{"formula": "WMoS4", "sg": "P-6m2, hexagonal", "observed": "WMoS4 (alloy, P63/mmc): band gap 1.4 eV (photoluminescence at ambient conditions)", "xc": "GW (G₀W₀@PBE)", "calculated bandgap [eV]": 1.3}
{"formula": "BaHfCCl", "sg": "R3m, rhombohedral", "xc": "DFT-PBEsol", "electronic density of states near the Fermi level (within about 0.2 eV) [states/eV per atom]": 0.336, "⟨v_F⟩ [10⁵ m/s]": 5.348}
{"formula": "nickel disilicide (NiSi2)", "sg": "I4/mmm, tetragonal", "xc": "DFT-PBE", "density of states at the Fermi level [states/eV per atom]": 0.572, "⟨v_F⟩ [10⁵ m/s]": 6.241, "relative energy (fluorite-type polymorph taken as zero) [meV per atom]": 364.1}
{"formula": "Cr3TlB4", "sg": "Pmmm, orthorhombic", "xc": "DFT-PBE", "formation energy per atom [eV atom⁻¹]": -0.1}
{"formula": "Pb2STe", "sg": "Pmm2, orthorhombic", "xc": "DFT-PBE", "remark": "doubtful", "harmonic average of the effective mass of holes over crystal directions [m_e]": 0.213}
{"formula": "SnGe3Se4", "sg": "Pm, monoclinic", "xc": "rev-vdW-DF2", "average of the 3 shortest interatomic distances from the Se site [Å]": 2.658}
{"formula": "CdBeSSe", "sg": "P3m1", "xc": "MACE-MPA-0 (machine-learned potential)", "lowest q = 0 optical phonon frequency ν_opt (minus sign if imaginary) [cm⁻¹]": 90.26}
{"formula": "TiSi3C4", "sg": "P-4m2, tetragonal", "xc": "GFN1-xTB (tight binding)", "remark": "without LO-TO splitting", "highest Γ-point phonon frequency [cm⁻¹]": 767}
{"formula": "Ba2HgCdO4", "sg": "P4/mmm, tetragonal", "xc": "optB88-vdW", "electronic density of states near the Fermi level (within about 0.2 eV) [states/eV per atom]": 0.124}
{"formula": "germanium(II) selenide (GeSe)", "case": "two-dimensional crystal, +1.5% biaxial strain in its plane", "xc": "MS2", "CBM depth below vacuum [eV]": 3.4}
{"formula": "MnFePtNi9", "sg": "Amm2, orthorhombic", "xc": "DFT-PBEsol", "V/N [Å3/atom]": 11}
{"formula": "Ba2LaRuO6", "sg": "R-3, rhombohedral", "observed": "Ba2LaRuO6 (P-1): ordered moment 1.96 μB (powder, for Ru, neutron diffraction)", "xc": "DFT-PBEsol", "largest single-site spin moment (m_max) [Bohr magnetons]": 1.966}
{"formula": "HfTi5O6", "sg": "P-6, hexagonal", "xc": "DFT-PBEsol", "cell parameter a [Å]": 5.010, "unit-cell parameter c [Å]": 5.794, "density [g/cc]": 6.774, "mean nearest-neighbor separation [Å]": 2.022}
{"formula": "Nb4VC2N3", "sg": "Cm, monoclinic", "case": "-3% biaxial strain in the (001) plane, other dimensions held", "xc": "DFT-PBEsol", "mean nearest-neighbor separation [Å]": 2.083, "shortest V–X distance (X in the first shell) [Å]": 2.006, "distance from vanadium to the furthest atom in its first coordination sphere [Å]": 2.252}
{"formula": "MnAlPb", "sg": "P4/nmm", "xc": "SevenNet-l3i5 (machine-learned potential)", "remark": "without LO-TO splitting", "highest Γ-point phonon frequency [cm⁻¹]": 286}
{"formula": "PbSrHf2O6", "sg": "Fm-3m, cubic", "xc": "DFT-PBEsol", "Hill shear modulus [GPa]": 102.0, "Hill Young's modulus E_H [GPa]": 257.8, "elastic stiffness c11 [GPa]": 368.2, "elastic stiffness c12 [GPa]": 88.91, "elastic stiffness c44 [GPa]": 82.45}
{"formula": "NaSr3VO6", "sg": "R-3c, rhombohedral", "xc": "DFT-r2SCAN", "magnetization M [Bohr magnetons per atom]": 0.0}
{"formula": "ZrHf2NbN4", "sg": "Cmmm, orthorhombic", "xc": "DFT-PBE", "electronic density of states near the Fermi level (within about 0.2 eV) [states/eV per atom]": 0.382}
{"formula": "W2MoS3Se3", "case": "sheet", "xc": "HSE06@PBE", "remark": "doubtful", "CBM depth below vacuum [eV]": 3.3}
{"formula": "YSc2N3", "sg": "P-3m1, trigonal", "xc": "DFT-PBE", "V/N [Å3/atom]": 13}
{"formula": "K2Mn2Ta4O13", "sg": "C2/m", "xc": "DFT-r2SCAN", "magnetization M [Bohr magnetons per atom]": 0.5}
{"formula": "Ag3Au2InSn2", "sg": "Pm, monoclinic", "case": "-2.4% uniaxial strain along [001]", "xc": "DFT-r2SCAN", "electronic density of states near the Fermi level (within about 0.2 eV) [states/eV per atom]": 0.295, "strain energy [meV per atom]": 0.508, "longitudinal stress in uniaxial tension (+) or compression (−) [GPa]": -0.438}
{"formula": "B19 WIr", "case": "+1.12% shear strain between [001] and [010]", "xc": "DFT (LDA)", "electronic density of states near the Fermi level (within about 0.2 eV) [states/eV per atom]": 0.627, "⟨v_F⟩ [10⁵ m/s]": 5.731}
{"formula": "CuPt7", "sg": "Fm-3m, cubic", "case": "-0.5% uniaxial strain along [110]", "observed": "unstrained CuPt7 (Fm-3m): volume 14.77 Å³/atom (diffraction)", "xc": "EAM (force field)", "V/N [Å3/atom]": 14}